compound  space group  system  method  remark  result  experimental value
Mg2Ni4Cu2B  I4/mmm  -  DFT-r2SCAN  -  crystallographic density Dx 6.73 g/cm3; crystal binding energy relative to isolated atoms 4.18 eV atom⁻¹; density of states at the Fermi energy 0.358 per eV per atom  -
TaMgB4  P6/mmm  -  DFT-r2SCAN  -  crystallographic density Dx 7.35 g/cm3; E_hull (compound itself excluded from the hull) 36 meV per atom; crystal binding energy relative to isolated atoms 6.25 eV atom⁻¹; density of states at the Fermi energy 0.28 per eV per atom  -
B2 PdCa  -  -  r2SCAN+rVV10  -  ΔHf -0.6 eV atom⁻¹  -
m-HfO2 with 2 N and 1 O atoms added (configuration 378580)  -  -  DFT-r2SCAN  -  energy relative to the initial configuration -0.08 eV  -
nickel diselenide (NiSe2)  P-1  (10-1) face, spin polarization neglected  r2SCAN+rVV10  -  E_surf 0.6 J m-2  -
TlCo2Th2  Pmmn  -  r2SCAN+rVV10  -  ΔHf -0.2 eV atom⁻¹  -
Cu on the Rh(100) seed (0.001 ML/s deposition at 280 K)  -  -  PBE hop and exchange barriers with kinetic Monte Carlo  -  atoms embedded in the seed layer by exchange 0.0 %  -
TlInF6  R-3  -  DFT-PBEsol  -  theoretical bandgap 2.8 eV  -
zinc aluminate spinel  Fd-3m  -  DFT-r2SCAN  -  crystallographic density Dx 4.62 g/cm3; E_hull (compound itself excluded from the hull) -66 meV per atom; crystal binding energy relative to isolated atoms 5.76 eV atom⁻¹  density = 4.62 g/cm³ (gahnite)
double perovskite strontium aluminum niobate  -  -  DFT-r2SCAN  -  mean atomic volume 12 Å3/atom  -
Au on Pd(100), at 273 K and 0.001 ML/s  -  -  PBE hop and exchange barriers with kinetic Monte Carlo  -  atoms embedded in the seed layer by exchange 0.0 %  -
Pd8Ca2As  P4/mmm  -  DFT-r2SCAN  -  mean atomic volume 17 Å3/atom  -
CdGa2S4  I-42m  -  r2SCAN+rVV10  -  mean atomic volume 22 Å3/atom  CdGa2S4 (I-4): volume = 22.37 Å³/atom (diffraction)
Ga2Sc (001)  Imma  -  DFT-PBE  -  E_surf 1.1 J m-2  -
AlGaLa2O6  R-3  -  DFT-r2SCAN  -  optical dielectric constant 4.48; lowest zone-center optical phonon frequency 41 1/cm; frequency of the highest optical mode at the Γ point (LO–TO splitting included) 745 1/cm  -
MoDy2SiO8  I-4m2  -  DFT-r2SCAN  4f moments left out  total magnetic moment per atom 0.0 μ_B/atom  -